1. orthorhombic FePt5 (Cmmm), ferromagnetic (010) sheets with alternating magnetization: GGA-PBEsol density 19.62 g/cm³, mean distance to the nearest neighbour 2.697 Å
2. cubic LiLuNiSi (F-43m): HSE mean electron effective mass 0.47 electron masses
3. rhombohedral LaY2B6 (R-3m), +3% (0001) biaxial strain: HSE density of states within about 0.2 eV of the Fermi level 0.321 states/eV per atom
4. monoclinic benzene (C6H6): DD-PBE0 calculated band gap 7.06 eV
5. triclinic Th2NAsO (P1): r²SCAN volume 20.0 Å³ per atom
6. trigonal CsScMnI6 (P312), +1.5% (0001) biaxial strain: GGA-PBEsol lattice constant a 7.427 Å, lattice constant c 8.572 Å, density 4.032 g/cm³, mean distance to the nearest neighbour 2.968 Å, shortest distance from Mn to its first shell of neighbours 2.861 Å, longest distance from Mn to its first shell of neighbours 2.861 Å
7. Mn2AuSnS4 (I-42m): r²SCAN net magnetic moment 0.00 μB per atom
8. rhombohedral Ti2NbCo6Ni3 (R3m), +1% (11-20) biaxial strain: r2SCAN+SOC density of states within about 0.4 eV of the Fermi level 0.962 states/eV per atom
9. rhombohedral CuAgIrBr6 (R3), +1.2% (0001) biaxial strain: LDA (remark: doubtful: the smearing may have much effect on the result) spin polarisation near the Fermi level -17.23 %, largest spin moment on one atom 0.180 μB
10. orthorhombic TiNi3 (Pmmn): LDA volume 11.0 Å³ per atom [measured: TiNi3 (P63/mmc): volume 11.67 Å³/atom (diffraction)]
11. FeIn5 (I4/mcm): PET-OMat-S (machine-learned potential) shear modulus (Hill average) 21.51 GPa, Young's modulus (Hill average) 55.51 GPa, elastic constant C11 72.23 GPa, elastic constant C12 19.26 GPa, elastic constant C13 30.26 GPa, elastic constant C33 104.0 GPa
12. monoclinic BaZrPbO5 (C2/c), -0.5% (100) biaxial strain: HSE calculated band gap 2.83 eV
13. antiperovskite Ca3SnO (Pm-3m): optB88-vdW formation energy -1.90 eV per atom
14. TaRh (P21/m): HSE formation energy -0.64 eV per atom
15. orthorhombic TiWB2 (Amm2): LDA density of states within about 0.2 eV of the Fermi level 0.215 states/eV per atom
16. monoclinic tetraphosphorus nonasulfide (P4S9) (P2_1/c), under uniaxial strain of +2% in the [100] direction: r2SCAN+D3(BJ) (remark: doubtful) hole mass (harmonic mean over directions) 3.589 m_e
17. In3GaAl3N7 (R3m): PET-OMAD-S+D3(BJ) (machine-learned potential) lowest optical phonon at the zone centre (negative if imaginary) 46.67 cm⁻¹
18. orthorhombic Ti3Se (Cmcm): MACE-MPA-0 (machine-learned potential) (remark: without LO-TO splitting) highest zone-center phonon frequency 232 cm⁻¹
19. alpha-carbon tetrafluoride: rVV10 (remark: doubtful: two programs disagree under rVV10) volume 12.0 Å³ per atom [measured: volume 13.32 Å³/atom (diffraction)]
20. trigonal AuPd2CuSn2 (P3m1), under uniaxial strain of -0.5% in the [1-100] direction: r²SCAN lattice constant a 4.527 Å, lattice constant c 5.750 Å, density 11.52 g/cm³, mean distance to the nearest neighbour 2.686 Å, longest distance from Cu to its first shell of neighbours 3.554 Å, mean transverse strain 0.489 %
21. triclinic NiTa2Cl12 (P-1): rVV10 (remark: doubtful) mean electron effective mass 4.23 electron masses
22. tetragonal PbGe9 (I-4m2), -0.5% (100) biaxial strain: GGA-PBEsol volume 24.3 Å³ per atom
23. rhombohedral zinc selenide (ZnSe) (R3m): HSE calculated smallest direct gap 2.361 eV [measured: ZnSe (F-43m): band gap 2.58 eV (298 K)]
24. rhombohedral CeNF (R-3m), keeping the ThNF lattice: GGA-PBEsol calculated smallest direct gap 0.948 eV
25. tetragonal Ta5VCr2 (I4/mmm), under biaxial strain of +4.5% in the (110) plane, other dimensions fixed: GGA-PBEsol density of states within about 0.2 eV of the Fermi level 1.388 states/eV per atom, energy relative to the unstrained cell 81.34 meV/atom, mean in-plane stress, positive in tension 16.99 GPa
26. rhombohedral PbNiC2O6 (R-3m), at p = 2.5 GPa: PBEsol+U net magnetic moment 0.20 μB per atom
27. orthorhombic MgCrMn2B4 (Pmmm): r²SCAN calculated band gap 0.00 eV
28. Al5PtPd2 (I4/mmm): HISS density of states within about 0.2 eV of the Fermi level 0.160 states/eV per atom
29. orthorhombic Nb2PtLi3 (Pmm2): r²SCAN formation energy 0.12 eV per atom
30. trigonal CoCu4In3 (P3m1): MACE-MPA-0 (machine-learned potential) lowest optical phonon at the zone centre (negative if imaginary) 17.43 cm⁻¹
31. trigonal Sc9In2GaN3 (P-3m1), keeping the Ti9In2GaN3 lattice: GGA-PBEsol density of states within about 0.4 eV of the Fermi level 0.356 states/eV per atom
32. Ga4TeS3 (Pm): SevenNet-0+D3(BJ) (machine-learned potential) volume 23.6 Å³ per atom